Computed values

When CuGaS2 (I-42d) is measured, the thermal conductivity is 9.3 W/(m K) (295 K). DFT-r2SCAN gives chalcopyrite CuGaS2 (I-42d) a lattice thermal conductivity along a at 300 K by the Boltzmann equation in r2SCAN of 10.66 W/(m K), a lattice thermal conductivity along b at 300 K by the Boltzmann equation in r2SCAN of 10.66 W/(m K), a lattice thermal conductivity along c at 300 K by the Boltzmann equation in r2SCAN of 12.01 W/(m K), a free path beyond which half of the heat is carried at 300 K by the Boltzmann equation in r2SCAN of 220.4 nm, a mean lattice thermal conductivity with one isotope of each element at 300 K by the Boltzmann equation in r2SCAN of 11.18 W/(m K) and a share of the heat-carrying phonons' scattering that is by four-phonon collisions at 300 K by the Boltzmann equation in r2SCAN of 13.1 %. DFT-r2SCAN gives CaGeO3 (C2/c) a lattice thermal conductivity in its best direction at 300 K by the Boltzmann equation in r2SCAN of 6.43 W/(m K). DFT-r2SCAN predicts that PdCd2Ga (#194) has a bulk modulus of 98 GPa. As measured, KAuTe (P63/mmc) has a volume of 30.36 Å³/atom (diffraction). r²SCAN+rVV10 predicts that KAuTe (#194) has a volume of 30.4 Å³/atom. r²SCAN+rVV10 predicts that Cu2C6N5H4Br (Cc) has a magnetic moment of 0.00 μB/atom. Measurements on ZnTiO3 (R-3) find a density of 5.16 g/cm³. DFT-r2SCAN predicts that ilmenite-type zinc metatitanate (#148) has a density of 5.20 g/cm³, an energy above competing phases of 9 meV/atom and a cohesive energy of 5.59 eV/atom. DFT-r2SCAN gives Ga3AlN4 (Pmn21) a magnetic moment of 0.00 μB/atom. r²SCAN+U gives Y2VO5 (C2/c) a lowest optical vibration of 60 cm⁻¹. DFT-r2SCAN gives Ti3Bi2 (#166) a largest atomic moment of 0.69 μB, a magnetisation of 0.00 T, a size of the spin polarisation at Fermi level of 0.00 % and a lead of parallel spins over the best other order of -26 meV per magnetic atom. DFT-HSE06 gives RbAuS3 (#15) a computed band gap of 2.77 eV. DFT-r2SCAN gives Na3Mg2SbS6 (#12) a formation energy of -1.20 eV/atom. r²SCAN+rVV10 predicts that ZnInPS (#160) has a lattice thermal conductivity in its best direction at 300 K by the Boltzmann equation in r2SCAN of 17.05 W/(m K). HSEsol predicts that LiInGe2Se6 (#9) has a computed band gap of 2.28 eV. DFT-r2SCAN gives Ba4SrBi3O12 (#229) a formation energy of -2.12 eV/atom. DFT-HSE06 predicts that Li2MgSnS4 (I-4) has a lattice thermal conductivity along a at 300 K by the Boltzmann equation in HSE06 of 8.85 W/(m K), a lattice thermal conductivity along b at 300 K by the Boltzmann equation in HSE06 of 8.85 W/(m K), a lattice thermal conductivity along c at 300 K by the Boltzmann equation in HSE06 of 11.05 W/(m K), a free path beyond which half of the heat is carried at 300 K by the Boltzmann equation in HSE06 of 89.6 nm, a mean lattice thermal conductivity with one isotope of each element at 300 K by the Boltzmann equation in HSE06 of 9.99 W/(m K) and a share of the heat-carrying phonons' scattering that is by four-phonon collisions at 300 K by the Boltzmann equation in HSE06 of 10.2 %. MPB, on r²SCAN with the gap of HSE06 gives SrGeTeO6 (#149) a shortest wavelength at which a waveguide's dispersion is anomalous of 605 nm. DFT-r2SCAN predicts that La3Re2O10 (C2/m) has a computed band gap of 0.30 eV. DFT-r2SCAN predicts that TiWB (Cmcm) has a magnetic moment of 0.00 μB/atom. DFT-r2SCAN gives AcAu3Ga2 (#62) a density of 12.36 g/cm³, a cohesive energy of 3.89 eV/atom and a states at Fermi level of 0.309 per eV per atom. r²SCAN, from the Fermi surface predicts that PdCd2In (F-43m) has a mean plasma frequency of 7.47 eV. r²SCAN+rVV10 predicts that In4Sb3Se (#139) has a magnetic moment of 0.00 μB/atom. DFT-r2SCAN predicts that SrSnGeO5 (C2/c) has a magnetic moment of 0.00 μB/atom. r²SCAN+rVV10 predicts that NiAuBi2 (#164) has a magnetic moment of 0.00 μB/atom. DFT-r2SCAN gives Tb3RhGe3 (#12) (remark: 4f levels left out) a computed band gap of 0.00 eV.